Simulation summary

* rhombohedral VGe2Sb [R3m]: PBEsol DOS within ~0.2 eV of E_F 0.794 states/eV per atom, mean Fermi velocity ⟨v_F⟩ 2.459 10⁵ m/s
* monoclinic ZrGeSiO6 [P2], under an applied pressure of 5 GPa: GLLB-SC (remark: doubtful) direction-averaged hole mass m_h (harmonic mean) 3.260 m_e
* monoclinic Mg3Zn3Al4N8 [C2], uniaxial strain ε = -1.5% along [010]: r2SCAN (remark: doubtful) direction-averaged hole mass m_h (harmonic mean) 1.156 m_e
* rhombohedral Hg5STe4 [R3m]: PET-OMat-S (machine-learned potential) polycrystalline shear modulus in the Voigt-Reuss-Hill approximation 13.54 GPa, Young's modulus (Voigt–Reuss–Hill average) 35.86 GPa, elastic constant C11 55.32 GPa, elastic constant C12 23.04 GPa, elastic constant C13 21.93 GPa, elastic constant C33 61.37 GPa
* trigonal BaAg2S2 [P-3m1]: PBE cell volume per atom 24.3 Å^3/atom [lab value: volume 23.97 Å³/atom (diffraction)]
* Mo4SSe7 [Pm], -1% uniaxial strain along [100]: GFN1-xTB (tight binding) (remark: doubtful: it relaxed to a cell whose proportions differ from the given one's by over 8%) conduction-band effective mass 1.03 m_e
* hexagonal Lu2GaScO6 [P-6m2], applied [11-20]–[1-100] shear of +3%: PBE calculated E_g^dir 2.966 eV
* hexagonal CaCuP [P6_3/mmc], uniaxial strain ε = -3% along [0001]: revTPSS calculated band gap 0.00 eV [lab value: CaCuP (hexagonal, planar Cu-P sheets, P63/mmc): optical gap 2.5 eV (film, optical transmission and reflection)]
* trigonal MgZn7S6Se2 [P3m1], biaxial ε_∥ = +1.5%, (0001) plane: r2SCAN conduction-band effective mass 0.18 m_e
* wurtzite GaN: PBEsol calculated band gap 1.67 eV [lab value: band gap 3.4 eV (hexagonal)]
* orthorhombic PbTiO3 [Amm2]: PBE calculated E_g^dir 2.648 eV
* tetragonal RbNaPb2Cl6 [P4/mmm]: LDA direction-averaged hole mass m_h (harmonic mean) 0.135 m_e
* rock-salt AlN, under an applied pressure of 1.5 GPa: PW91 calculated E_g^dir 5.472 eV [lab value: AlN (F-43m): smallest direct gap 5.93 eV (film, spectroscopic ellipsometry)]
* HfZrO4 [P-4m2]: GW (G0W0@PBE) calculated band gap 5.84 eV
* rhombohedral KLiNb2O6 [R3m], biaxially strained by +1.6% in the (0001) plane, cell otherwise fixed: PBE calculated E_g^dir 2.094 eV
* TiCo [Pm-3m], -1.5% biaxial strain in the (001) plane: LDA (remark: not the ground state; doubtful) DOS within ~0.2 eV of E_F 1.298 states/eV per atom